Simulation summary

Experimentally, unstrained CuO (tenorite, C2/c) has a density of 6.5 g/cm³. DFT (PBE) gives CuO (P42/mmc) (-1.5% uniaxial strain along [001]) a lattice constant a of 2.972 Å, a lattice constant c of 5.083 Å, a density of 5.885 g/cm³, a mean distance to the nearest neighbour of 1.955 Å, a shortest distance from Cu to its first shell of neighbours of 1.955 Å and a longest distance from Cu to its first shell of neighbours of 1.955 Å. DFT (PBE) gives potassium nickel trifluoride (KNiF3) (P4/mmm, No. 123) a net moment of 0.0 μB per atom. As measured, unstrained AgBr (Fm-3m) has a hole mass of 0.79 m_e (single crystal, polaron mass; one of two values from band anisotropy, cyclotron resonance). PW91 predicts that rock-salt AgBr (Fm-3m) (+0.5% biaxial strain in the (111) plane) (remark: doubtful) has a hole mass (harmonic mean over directions) of 0.576 m_e. Measurements on unstrained CdTe (zincblende, F-43m) find a static permittivity of 10.2 (300 K). DFT (PBE) gives wurtzite CdTe (P63mc) (-3% biaxial strain in the (0001) plane, other dimensions held) (remark: doubtful) a static permittivity of 11. Measurements on Re3B (Cmcm) find a volume of 12.21 Å³/atom (diffraction). DFT (r2SCAN) gives Re3B (Cmcm, No. 63) a volume of 12 Å³ per atom. DFT (PBEsol) predicts that Ti2NbRu4Al (R-3m, No. 166) (biaxially strained by +1.6% in the (11-20) plane) has a calculated band gap of 0.0 eV. Experimentally, AlN (P63mc) has a static permittivity of 8.8 (at 10 GHz). DFT (PBEsol) gives layered hexagonal aluminum nitride (P63/mmc, No. 194) (remark: doubtful) a static permittivity of 21. DFT (PBE) gives Gd2EuO3 (Imm2) (+4.5% uniaxial strain along [100], other dimensions held) a mean distance to the nearest neighbour of 2.327 Å, a shortest distance from Gd to its first shell of neighbours of 2.283 Å and a longest distance from Gd to its first shell of neighbours of 2.364 Å. DFT (PBEsol) gives AgTaO3 (Pm-3m) a hole mass (harmonic mean over directions) of 1.624 m_e. DFT-LDA predicts that ordered In0.25Ga0.25Al0.5N (I-4, No. 82) (under uniaxial strain of +2.4% in the [100] direction, other dimensions fixed) has an energy relative to the unstrained cell of 5.496 meV/atom and a uniaxial stress, positive in tension of 6.340 GPa. SevenNet-l3i5 (machine-learned potential) predicts that HfTa5Ti4Si6 (Amm2, No. 38) has a volume of 16 Å³ per atom. SevenNet-0 (machine-learned potential) predicts that LiGaHf2O6 (P4/mmm) (remark: without LO-TO splitting) has a top optical phonon of 758 cm⁻¹.